Calculated properties

With DFT-PBEsol, we obtain for SrIn₂P₂ (P6₃/mmc, hexagonal) (+1.5% [0001] uniaxial strain) a calculated direct band gap of 0.369 eV.
With DFT-PBEsol, we obtain for TaSiCSn (Pmm2, orthorhombic) (-2.4% (001) biaxial strain) an average volume per atom of 15.9 Å^3/atom.
Calculations on YFeNi₄Se₈ (F4̄3m, cubic) with PBE+rVV10L (remark: doubtful: it includes the strain energy of another functional's geometry) yield a heat of formation of -0.36 eV/atom.
With DFT-PBEsol, we obtain for InAlO₃ (P6₃/mmc, hexagonal) (+0.5% [0001] uniaxial strain) a ΔE vs. the undeformed cell of 0.162 meV per atom and a σ (uniaxial, tension positive) of 1.162 GPa.
With DFT-PBE, we obtain for SrFe2HfO6 (R3) (+3% biaxial strain in the (0001) plane, other dimensions held) a magnetic moment of 0.00 μB per atom.
Experimentally, HfO2 (monoclinic, P21/c) has a smallest direct gap of 5.61 eV (powder, 300 K, diffuse reflectance). Calculations on cubic HfO₂ with HSE06@PBE yield a calculated direct band gap of 5.626 eV.
Calculations on Ga2NCl (P-6m2) with rev-vdW-DF2 (remark: doubtful: the gap is so narrow that the bands may be inverted) yield a reciprocal of the direction-averaged inverse hole effective mass of 1.542 m0.
Calculations on wurtzite Si₀.₅Ge₀.₅ (-3% [112̄0] uniaxial strain) with GW (G0W0 from PBE) yield a calculated direct band gap of 0.790 eV.
Calculations on Mn₂Co₂N (Cmmm, orthorhombic) with DFT-HSE06 yield a calculated band-gap energy of 0.00 eV.
Calculations on ordered Hf₀.₇₅Ti₀.₂₅Se₂ (P4̄m2, tetragonal) with AM05 (remark: doubtful: it includes the strain energy of another functional's geometry) yield a heat of formation of -0.93 eV/atom.
With DFT-PBE, we obtain for Rb₂TeF₆ (Fm3̄m, cubic) a softest optical mode frequency at q = 0 (negative if unstable) of -65.43 cm-1, a mean clamped-ion dielectric constant of 2.151, an orientationally averaged refractive index in the long-wavelength limit of 1.466 and a Δn (ne − no) of 0.000.
Calculations on ordered In₀.₅Sc₀.₂₅Al₀.₂₅N (Cm, monoclinic) (lattice parameters set to In₂GaAlN₄ values) with DFT-PBE yield a softest optical mode frequency at q = 0 (negative if unstable) of 100.0 cm-1.
Calculations on TaSiC₂ (P3m1, trigonal) with DFT-PBEsol yield an average DOS within approximately ±0.2 eV of the Fermi level of 0.484 states/eV per atom and an average electron speed at the Fermi level of 3.347 10⁵ m/s.
With DFT (LDA), we obtain for TaNbN2 (C2/m) (+3% biaxial strain in the (001) plane) an average DOS within approximately ±0.2 eV of the Fermi level of 0.197 states/eV per atom.
With rSCAN, we obtain for ordered NiGe₀.₂₅Si₀.₇₅ (Pm, monoclinic) an average DOS within approximately ±0.2 eV of the Fermi level of 0.284 states/eV per atom.
With DFT-PBE, we obtain for YInGaN₃ (C2/m, monoclinic) (lattice parameters set to YInAlN₃ values) a calculated direct band gap of 1.042 eV.
Calculations on Ag₂NiGeO₄ (Pc, monoclinic) with PBE+U yield a magnetic moment of 0.25 μB per atom.
With PET-OMAD-S (machine-learned potential), we obtain for PtNiTe₂ (R3m, rhombohedral) (+0.8% (0001) biaxial strain) a ΔE vs. the undeformed cell of 1.375 meV per atom and a ⟨σ∥⟩ (tension positive) of 1.289 GPa.
Calculations on ordered PbZr₀.₅Ti₀.₅O₃ (P4mm, tetragonal) with DFT-PBEsol yield a cell parameter a of 3.989 angstrom, a lattice parameter c of 8.438 angstrom, a density ρ of 8.034 g/cc, an average distance from each atom to its closest neighbor of 2.062 angstrom, a minimum first-shell coordination distance d_min of Ti of 1.769 angstrom and a d_max from Ti to its first coordination shell of 1.769 angstrom.
Calculations on In3GaSe4 (I-42m) (+1% biaxial strain in the (001) plane, other dimensions held) with CHGNet 0.3.0 (machine-learned potential) (remark: without LO-TO splitting) yield an ω_max(Γ) of 175 cm-1.
Calculations on calcite-type GaBO₃ (+3% (0001) biaxial strain) with PET-OMat-S (machine-learned potential) yield a ΔE vs. the undeformed cell of 23.41 meV per atom and a ⟨σ∥⟩ (tension positive) of 12.96 GPa.
With DFT-PBEsol, we obtain for t-ZrO₂ (lattice parameters set to SnO₂ values) an average electron effective mass of 0.86 m0.
With MACE-MPA-0 (machine-learned potential), we obtain for Ba₃SnTi₂O₉ (P4/mmm, tetragonal) (pressurized to 16 GPa) an average volume per atom of 12.5 Å^3/atom.
With DFT-r2SCAN, we obtain for cadmoselite (CdSe) (+1.5% (0001) biaxial strain) a softest optical mode frequency at q = 0 (negative if unstable) of 35.33 cm-1.